Calculations on InGaAl2O6 (Cm, No. 8) with SevenNet-0+D3(BJ) (machine-learned potential) yield a cell volume per atom of 10.9 Å³/atom. With r²SCAN, we obtain for Ru2NiGe2Si (P3m1, No. 156) (P = 12 GPa) a cell volume per atom of 12.4 Å³/atom. With rev-vdW-DF2, we obtain for FeSe (Cmme) (+0.5% biaxial strain in the (001) plane) a cell volume per atom of 18.4 Å³/atom. As measured, unstrained FeSe (P4/nmm) has a volume of 19.66 Å³/atom (295 K, diffraction). Calculations on Pt2Ni2GeSi3 (Pm, No. 6) (-1% axial strain in the [100] direction) with GGA-PBEsol yield a cell volume per atom of 13.6 Å³/atom. Calculations on AuSbAsI (P3m1, No. 156) (P = 2 GPa) with PW91 yield a cell volume per atom of 26.2 Å³/atom. Calculations on perovskite CaTiO3 (Pnma, No. 62) with MACE-MPA-0 (machine-learned potential) yield a cell volume per atom of 11.5 Å³/atom. Measurements on it find a volume of 11.18 Å³/atom (diffraction). With GGA-PBE, we obtain for AlBNAs (Pmm2, No. 25) a cell volume per atom of 12.5 Å³/atom. Calculations on ordered Mg0.5Zn0.5O (P3m1, No. 156) ((0001)-plane biaxial strain: +3.6%) with MACE-MPA-0+D3(BJ) (machine-learned potential) yield a cell volume per atom of 12.3 Å³/atom. With r²SCAN, we obtain for TiMoRu3Co3 (Pm, No. 6) a cell volume per atom of 12.6 Å³/atom. Calculations on Ba2BiTaO6 (Fm-3m, No. 225) with GGA-PBE yield a cell volume per atom of 16.3 Å³/atom. With GGA-PBE, we obtain for B2 CsI a cell volume per atom of 50.9 Å³/atom. Experiment gives it a volume of 47.62 Å³/atom (diffraction). With GGA-PBE, we obtain for rutile-type FeF2 (+0.5% axial strain in the [001] direction) a cell volume per atom of 12.5 Å³/atom. Measurements on unstrained FeF2 (P42/mnm) find a volume of 12.16 Å³/atom (diffraction). With SevenNet-l3i5 (machine-learned potential), we obtain for CrMnSi2 (P21, No. 4) a cell volume per atom of 11.8 Å³/atom. Calculations on Pb2SnZrO6 (Fm-3m, No. 225) with GGA-PBE yield a cell volume per atom of 14.3 Å³/atom. Calculations on Pt4Pd2GeSi2 (Immm, No. 71) (-1.5% axial strain in the [010] direction) with GGA-PBEsol yield a cell volume per atom of 15.6 Å³/atom. With MACE-MPA-0 (machine-learned potential), we obtain for GeSiN2O (P21, No. 4) ((100)-plane biaxial strain: +1%) a cell volume per atom of 13.4 Å³/atom. Calculations on AgCu2In (F-43m) with GGA-PBEsol yield a cell volume per atom of 15.1 Å³/atom. With EAM (force field), we obtain for FeAu4 (R-3m, No. 166) a cell volume per atom of 15.9 Å³/atom. With MACE-MPA-0+D3(BJ) (machine-learned potential), we obtain for ordered AlAs0.5Sb0.5 (R3m, No. 160) ((10-10)-plane biaxial strain: +1.6%) a cell volume per atom of 25.9 Å³/atom. Calculations on PbTiO3 (Amm2, No. 38) ((001)-plane biaxial strain: -1%) with MACE-MPA-0 (machine-learned potential) yield a cell volume per atom of 12.9 Å³/atom. Experimentally, unstrained PbTiO3 (P4mm) has a volume of 12.66 Å³/atom (90 K, diffraction). With PET-MAD-S 1.6 (machine-learned potential), we obtain for L12 Mg3In a cell volume per atom of 22.2 Å³/atom. Calculations on Ga2BP2Sb (P3m1, No. 156) with GGA-PBE yield a cell volume per atom of 20.4 Å³/atom. With SevenNet-l3i5+D3(BJ) (machine-learned potential), we obtain for YAl3O6 (R3, No. 146) a cell volume per atom of 9.7 Å³/atom. With DFT-LDA, we obtain for hcp Tm ((0001)-plane biaxial strain: -1.5%) a cell volume per atom of 27.4 Å³/atom. When unstrained Tm (P63/mmc) is measured, the volume is 30.10 Å³/atom (diffraction).